First-principles data

compound  space group  case  theory  remark  result  experiment
AlBiO3  C2/m  +1% biaxial strain in the (001) plane  r²SCAN  doubtful  hole mass (harmonic mean over directions) 3.080 m_e  -
tetragonal dizirconium silicide  I4/mcm, no. 140  -  r²SCAN  -  volume 19 Å³/atom  volume = 19.39 Å³/atom (diffraction)
cubic Pu4BiPb3  Pm-3m, no. 221  -  PET-OMat-S (machine-learned potential)  not the ground state  energy of formation 0.0 eV/atom  -
tetragonal Co2Al3  I4/mmm, no. 139  -  HSE06  -  density of states within about 0.2 eV of the Fermi level 0.197 states/eV per atom; spin polarisation near the Fermi level 31.44 %; largest spin moment on one atom 0.939 μB  -
tetragonal W2CoNiAl4  P4mm, no. 99  -  r²SCAN  -  bulk modulus 197 GPa  -
tetragonal lead hafnate  P4mm, no. 99  -  rSCAN  -  hole mass (harmonic mean over directions) 0.583 m_e  -
MnCoGe  Pnma  +1.12% shear strain between [100] and [001]  SOGGA  -  density of states within about 0.4 eV of the Fermi level 0.629 states/eV per atom; spin polarisation near the Fermi level -30.21 %; largest spin moment on one atom 3.029 μB  unstrained MnCoGe (Pnma): ordered moment = 3.54 μB (for Mn, 1.2 K, neutron powder diffraction)
MgCdZn4Se6  P3m1  -  SevenNet-l3i5 (machine-learned potential)  -  energy of formation -0.8 eV/atom  -
trigonal Co3Pt4Cu5  P3m1, no. 156  +0.75% uniaxial strain along [11-20]  EAM (force field)  -  energy relative to the unstrained cell 0.270 meV/atom; uniaxial stress, positive in tension 0.895 GPa  -
tetragonal Sn2NbPbO6  P4mm, no. 99  -  HSE06  doubtful: it includes the strain energy of another functional's geometry  energy of formation -1.7 eV/atom  -
tetragonal In4NPAs2  P-4m2, no. 115  -  r²SCAN  -  lattice constant a 4.098 Å; lattice constant c 11.45 Å; density 5.647 g/cm³; mean distance to the nearest neighbour 2.462 Å  -
rhombohedral Pb4SSe2Te  R3m, no. 160  -  r2SCAN-L  -  volume 30 Å³/atom  -